{"formula": "BN", "sg": "Fmm2", "case": "neutral B vacancy, 24-atom cell", "xc": "r²SCAN", "theoretical widest gap near the Fermi level [eV]": 1.931, "theoretical gap between filled and empty levels [eV]": 0.000, "observed": "undoped BN (hexagonal (α-BN), P63/mmc): band gap = 6.0 eV (approximate)"}
{"formula": "HfZrS4", "sg": "C2/m", "case": "2D sheet, 1 layer thick", "xc": "r²SCAN+D3(BJ)", "ionization energy [eV]": 6.74}
{"formula": "Fe2Co5", "sg": "C2/m", "case": "(100) surface, 11.8 Å film", "xc": "GGA-PBE", "density of states within about 0.2 eV of the Fermi level [states/eV per atom]": 1.109, "spin polarisation near the Fermi level [%]": -72.21, "largest spin moment on one atom [μB]": 2.916}
{"formula": "HfPdSi", "sg": "Pnma", "xc": "GGA-PBEsol", "lattice constant a [Å]": 6.532, "lattice constant b [Å]": 3.841, "lattice constant c [Å]": 7.523, "observed": "a = 6.57, b = 3.874, c = 7.565 Å (diffraction, on the paper's own axes)"}
{"formula": "AgFeAs", "sg": "P4/nmm", "case": "(001) surface, 18.3 Å thick film", "xc": "GGA-PBE", "remark": "doubtful", "work function [eV]": 3.52}
{"formula": "TiNi2AuZn2", "sg": "P4mm", "xc": "PET-OMat-S (machine-learned potential)", "elastic constant C11 [GPa]": 138.4, "elastic constant C12 [GPa]": 140.2, "elastic constant C13 [GPa]": 127.5, "elastic constant C33 [GPa]": 155.3, "elastic constant C44 [GPa]": 71.66}
{"formula": "HfZrC2", "sg": "R-3m", "case": "neutral zirconium vacancy (V(Zr)), 28-site supercell, all Δμ = 0 relative to the elemental phases", "xc": "GGA-PBEsol", "formation energy [eV]": 9.53}
{"formula": "InGaAlAs3", "sg": "Pm", "xc": "r²SCAN", "density [g/cm³]": 4.915, "mean distance to the nearest neighbour [Å]": 2.477, "lattice constant a [Å]": 7.127, "lattice constant b [Å]": 4.112, "lattice constant c [Å]": 10.06, "β of the conventional cell [°]": 90.01}
{"formula": "Sc2O2Se", "sg": "I4/mmm", "case": "neutral selenium vacancy (V(Se)), periodic cell with 45 atoms", "xc": "HSEsol", "theoretical widest gap near the Fermi level [eV]": 1.782, "theoretical gap between filled and empty levels [eV]": 0.000}
{"formula": "Pd6GeSi2", "sg": "P-62m", "xc": "optB88-vdW", "remark": "doubtful: it includes the strain energy of another functional's geometry", "formation energy [eV/atom]": -0.48}
{"formula": "GaS", "case": "tellurium substitutional on sulfur (Te(S)) in a sheet, substitution level 1/18", "xc": "LDA", "remark": "doubtful", "electron affinity [eV]": 4.17}
{"formula": "B11 ZrAg", "sg": "P4/nmm", "case": "(001) surface, 6.5 Å thick film", "xc": "GGA-PBEsol", "surface energy [J/m2]": 2.62}